Calculated properties

compound, symmetry, system, method, remark, result, observed
Hf₂Rb₂O₅, P4/mmm, -, PBE, -, V/N 16.8 A^3/atom, -
PbZrO3, P4mm, -, PBEsol, without LO-TO splitting, highest optical phonon frequency at Γ 554 cm^-1, -
Cd2ZnTe3, Cc, -, bond-order (force field), -, V/N 31.7 A^3/atom, -
Pt₂P, Fm-3m, -, PET-OMat-S (machine-learned potential), doubtful: the cell is unstable against strain in DFT, C11 81.17 GPa; C12 236.3 GPa; C44 28.42 GPa, -
scheelite SrWO4, I41/a, -, HSE06@PBE, -, computed min. direct gap 6.347 eV, -
TiNI, -, "sheet, +2% uniaxial strain along a shortest lattice vector", PBEsol, -, energy relative to the unstrained structure 3.517 meV/atom; uniaxial membrane stress (negative in compression) 2.681 N/m, -
Ag₅Ca, P6/mmm, -, MACE-MPA-0 (machine-learned potential), -, lowest Γ-point phonon frequency excluding acoustic modes (imaginary reported as negative) 25.62 cm^-1, -
Pb₂CGe, P-4m2, -, MS2, doubtful: it includes the strain energy of another functional's geometry, E_form 1.03 eV atom⁻¹, -
PtSnS₄, P-3m1, -, LDA+SOC, doubtful: it includes the strain energy of another functional's geometry, E_form -0.51 eV atom⁻¹, -
BaIr2P2, I4/mmm, -, PBE, -, mean density of states in a window of roughly ±0.2 eV centred on E_F 0.506 states/eV per atom, -
SrPbTi2O6, Amm2, -, PBE, -, direction-averaged hole mass m_h (harmonic mean) 0.642 m_0, -
MnO₂, I4₁/amd, -, LDA, not the ground state, maximum spin magnetic moment on a single atom 2.929 Bohr magnetons, MnO2 (P42/mnm): ordered moment 2.34 μB (for Mn)
AgCoY₂, P4/mmm, on the lattice of Ca2CoAg, PBEsol, -, mean density of states in a window of roughly ±0.2 eV centred on E_F 0.789 states/eV per atom; mean Fermi velocity ⟨v_F⟩ 4.226 10⁵ m/s; spin polarization near the Fermi level -0.54 %; maximum spin magnetic moment on a single atom 0.844 Bohr magnetons, -
Al₅Nb₃, Pmmm, "+1.5% biaxial strain in the (001) plane, other dimensions held", PBEsol, -, mean distance to the closest neighbouring atom 2.770 Å; smallest first-neighbour distance of aluminum 2.724 Å; distance from Al to its farthest first-shell neighbor 3.039 Å, -
MoWTaP₃, P-6, -, PBEsol, -, a-axis length 5.621 Å; c-axis lattice parameter 3.208 Å; density ρ 10.47 g/cm^3; mean distance to the closest neighbouring atom 2.458 Å, -
Sb2SeTe2, -, "sheet, +1.5% uniaxial strain along a shortest lattice vector, other dimensions held", SevenNet-0 (machine-learned potential), -, energy relative to the unstrained structure 0.717 meV/atom; uniaxial membrane stress (negative in compression) 0.496 N/m, -